DFT results

Calculations on Mn<sub>2</sub>AuSi (space group P4/mmm, tetragonal) with DFT (LDA) yield a volume of 12.5 Å³/atom.
Calculations on M'-LuTaO<sub>4</sub> (space group P2/c, monoclinic) ((001) plane strained biaxially by +3%) with PET-OMat-S (machine-learned potential) (remark: doubtful: this method may have relaxed the cell to another structure than the given one) yield a volume of 13.0 Å³/atom. Experimentally, unstrained LuTaO4 (P2/c) has a volume of 11.92 Å³/atom (diffraction).
With DFT (LDA), we obtain for Al<sub>4</sub>P<sub>3</sub>As (space group I-42m, tetragonal) ((001) plane strained biaxially by -0.5%) a hole mass (harmonic mean over directions) of 0.328 m_e, an energy relative to the unstrained cell of 0.417 meV/atom and a mean in-plane stress, positive in tension of -0.654 GPa.
Calculations on delta′-NbN (space group P63/mmc) with DFT-PBE yield a density of states within about 0.2 eV of the Fermi level of 0.317 states/eV per atom and an energy relative to the I41md structure of 124.9 meV/atom.